Simulation summary

Calculations on 1:2 ordered perovskite Ba<sub>3</sub>MgNb<sub>2</sub>O<sub>9</sub> with PBE0 yield an electronic part of the relative permittivity (ε<sub>el</sub>) of 4.23.

With DFT-PBEsol, we obtain for tetragonal scheelite BiVO4 in I41/a an electronic part of the relative permittivity (ε<sub>el</sub>) of 7.20.

With revPBE+D3, we obtain for BaMgF<sub>4</sub> in Cmc2<sub>1</sub>, orthorhombic an electronic part of the relative permittivity (ε<sub>el</sub>) of 2.26.

Calculations on orthorhombic BiTaO<sub>4</sub> with HSE06+D3 yield an electronic part of the relative permittivity (ε<sub>el</sub>) of 5.05.

With BLYP, we obtain for monoclinic double perovskite Sr<sub>2</sub>YNbO<sub>6</sub> an electronic part of the relative permittivity (ε<sub>el</sub>) of 4.48.

Calculations on Bi<sub>2</sub>O<sub>2</sub>Se in I4/mmm, tetragonal with HSEsol yield an electronic part of the relative permittivity (ε<sub>el</sub>) of 10.6. In the lab, it shows an electronic permittivity of 13.3 (single crystal, in the basal plane, infrared reflectivity fit).

With HSEsol, we obtain for α-BiB<sub>3</sub>O<sub>6</sub> an electronic part of the relative permittivity (ε<sub>el</sub>) of 3.18. In experiments on it, the electronic permittivity is 2.9 (monoclinic, single crystal, along b, 300 K, polarized IR reflectivity).

With DFT-PBEsol, we obtain for Be<sub>2</sub>(BO<sub>3</sub>)(OH) in Pbca, orthorhombic an electronic part of the relative permittivity (ε<sub>el</sub>) of 2.69.

With DFT-PBE, we obtain for monazite-type SmPO<sub>4</sub> an electronic part of the relative permittivity (ε<sub>el</sub>) of 3.49.

Calculations on α-GeSe with r2SCANh yield an electronic part of the relative permittivity (ε<sub>el</sub>) of 10.4.

With DFT-PBE, we obtain for brucite (Mg(OH)<sub>2</sub>) an electronic part of the relative permittivity (ε<sub>el</sub>) of 2.60. When Mg(OH)2 (P-3m1) is measured, the electronic permittivity is 2.5 (brucite, single crystal, along c, square of measured refractive index).

Calculations on NaCl-type BaSe (r2SCAN+rVV10 optimized structure) with r2SCAN with spin-orbit coupling, by independent particles and with the shift to HSE06's gap yield an electronic part of the relative permittivity (ε<sub>el</sub>) of 4.76. As measured, BaSe (Fm-3m) has an electronic permittivity of 4.97 (rock-salt).

Calculations on rhombohedral Bi<sub>2</sub>Te<sub>3</sub> with RPBE (remark: it relaxed far from the starting structure) yield an electronic part of the relative permittivity (ε<sub>el</sub>) of 14.6. Measurements on it find an electronic permittivity of 85 (single crystal, in the basal plane, infrared optics).

Calculations on rock-salt NaF with B3LYP yield an electronic part of the relative permittivity (ε<sub>el</sub>) of 1.77. In experiments on it, the electronic permittivity is 1.74.

With revPBE+D3, we obtain for LiMgVO<sub>4</sub> in Cmcm, orthorhombic an electronic part of the relative permittivity (ε<sub>el</sub>) of 3.59.

Calculations on fluorite-type SrCl<sub>2</sub> with B3LYP yield an electronic part of the relative permittivity (ε<sub>el</sub>) of 2.66. Measurements on it find an electronic permittivity of 2.86 (single crystal, 300 K, from classical oscillator fit to measured reflectivity, far-infrared reflectivity).

Calculations on corundum-type Mg<sub>4</sub>Ta<sub>2</sub>O<sub>9</sub> with B3LYP yield an electronic part of the relative permittivity (ε<sub>el</sub>) of 3.46.

Calculations on Ba<sub>2</sub>ZnSi<sub>2</sub>O<sub>7</sub> in C2/c, monoclinic with DFT-r2SCAN yield an electronic part of the relative permittivity (ε<sub>el</sub>) of 2.99.

Calculations on phenakite-type Li<sub>2</sub>MoO<sub>4</sub> with BLYP yield an electronic part of the relative permittivity (ε<sub>el</sub>) of 2.79.

Calculations on TbPO<sub>4</sub> in I4<sub>1</sub>/amd, tetragonal (r2SCAN-D4 optimized structure) with DFT-r2SCAN yield an electronic part of the relative permittivity (ε<sub>el</sub>) of 3.14.

With revPBE+D3, we obtain for cubic spinel CdCr<sub>2</sub>O<sub>4</sub> an electronic part of the relative permittivity (ε<sub>el</sub>) of 6.01. Experimentally, CdCr2O4 (Fd-3m) has an electronic permittivity of 4.6 (cubic spinel, single crystal, infrared reflectivity fit).

With r2SCAN0, we obtain for stibnite Sb2S3 in Pnma an electronic part of the relative permittivity (ε<sub>el</sub>) of 8.31. Experimentally, it has an electronic permittivity of 7.2 (in the basal plane, 320 K, infrared reflectance).

With DFT-r2SCAN, we obtain for rock-salt SrO in Fm-3m, cubic an electronic part of the relative permittivity (ε<sub>el</sub>) of 3.52. Measurements on it find an electronic permittivity of 3.31 (square of refractive index, labelled sodium D line).

With RPBE, we obtain for CuB2O4 in I-42d an electronic part of the relative permittivity (ε<sub>el</sub>) of 5.00.